Computed values

Task: estimate the r2SCAN result for orthorhombic WCoSi [Pnma, No. 62] (spin-restricted).
Answer: shear modulus 138 GPa and Young's modulus 355 GPa

Q: What does r2SCAN give for trigonal CaCd2P2 [P-3m1, No. 164]?
A: The volume is 22 Å³/atom.
Measurements on CaCd2P2 (P-3m1) find a volume of 22.28 Å³/atom (diffraction).

Q: What does r2SCAN give for KNbSn3 [Pm-3m] (remark: the magnetic order is undecided)?
A: The magnetic moment is 0.0 μB/atom.

Q: What does HSE06 give for PbCdOCl2 [P21/m]?
A: The calculated least direct gap is 3.96 eV.

Task: estimate the r2SCAN+D4 result for Hg9O8F2 [P-1].
Answer: magnetic moment 0.0 μB/atom

Q: What does r2SCAN+U give for monoclinic Ac2NiReO6 [P21/c, No. 14]?
A: The density is 10.17 g/cm³ and the energy above competing phases is 85 meV/atom.

Q: What does r2SCAN+rVV10 give for trigonal Sn2Ge5Te2I10 [P-3m1, No. 164]?
A: The volume is 35 Å³/atom.

Q: What does r2SCAN give for La3Y4Th4 [I4/mmm]?
A: The volume is 34 Å³/atom.

Task: estimate the r2SCAN result for MgW3H2 [C2/m].
Answer: formation energy 0.1 eV/atom

Task: estimate the r2SCAN result for orthorhombic NaAuSe [Cmcm, No. 63].
Answer: formation energy -0.7 eV/atom

Q: What does HSE06 give for orthorhombic SbAsO3 [Pna21, No. 33]?
A: The calculated band gap is 3.6 eV.

Task: estimate the r2SCAN linear response, Monte Carlo result for cubic CsFeO2.
Answer: Néel temperature by linear response 1150 K

Task: estimate the r2SCAN+U result for rhombohedral Ba2MnTcO6 [R-3m, No. 166].
Answer: largest atomic moment 2.54 μB and magnetisation 0.00 T

Q: What does r2SCAN give for BaLu2CdO5 [Cmcm]?
A: The magnetic moment is 0.0 μB/atom.

Task: estimate the r2SCAN result for cubic perovskite NaTaO3.
Answer: bulk modulus 213 GPa

Task: estimate the r2SCAN result for triclinic W3MoO8 [P1, No. 1] (spin-restricted).
Answer: formation energy -2.1 eV/atom

Q: What does r2SCAN give for double perovskite Sr2MgOsO6?
A: The largest atomic moment is 0.90 μB, the magnetisation is 0.19 T and the lead of parallel spins over the best other order is 32 meV per magnetic atom.

Q: What does r2SCAN give for trigonal KLi2GdN2 [P-3m1, No. 164]?
A: The magnetic moment is 1.2 μB/atom.

Q: What does r2SCAN give for orthorhombic Ti2N2IBr [Pmm2, No. 25]?
A: The magnetic moment is 0.0 μB/atom.

Task: estimate the r2SCAN result for Ce2Ru2In [P4/mbm] (no spin).
Answer: volume 21 Å³/atom

Q: What does r2SCAN give for trigonal Ca4Mn [P-3m1, No. 164]?
A: The volume is 37 Å³/atom.

Task: estimate the r2SCAN+rVV10 result for trigonal Zr2SnSe6 [P-31m, No. 162].
Answer: density 5.46 g/cm³, energy above competing phases 60 meV/atom and cohesive energy 4.65 eV/atom

Q: What does r2SCAN give for hexagonal YIrB [P63/mmc, No. 194]?
A: The magnetic moment is 0.0 μB/atom.

Task: estimate the r2SCAN result for Sc2Cu3Si [P63/mmc].
Answer: formation energy -0.5 eV/atom

Q: What does r2SCAN give for hexagonal Cu5Fe3S6Cl2 [P63mc, No. 186]?
A: The volume is 18 Å³/atom.

Q: What does HSEsol give for tetragonal SrAl2Se4 [I422, No. 97]?
A: The formation energy is -1.4 eV/atom.

Q: What does r2SCAN give for tetragonal NiIn2Sn [P4/nmm, No. 129] (spin-restricted)?
A: The calculated band gap is 0.0 eV.

Q: What does r2SCAN+U give for cubic SrVF6 [Fm-3m, No. 225]?
A: The volume is 19 Å³/atom.

Task: estimate the r2SCAN result for LiMn2Fe4S8 [P-42m].
Answer: volume 20 Å³/atom

Task: estimate the the RPA on formation and cohesion (on PBEsol's orbitals) result for L12 NbZn3 [Pm-3m].
Answer: formation energy by the RPA -0.20 eV per atom

Q: What does r2SCAN give for BaCaFe4O8 [P-31m]?
A: The formation energy is -2.2 eV/atom.

Task: estimate the r2SCAN result for tetragonal LuZnSi [I41md, No. 109].
Answer: bulk modulus 98 GPa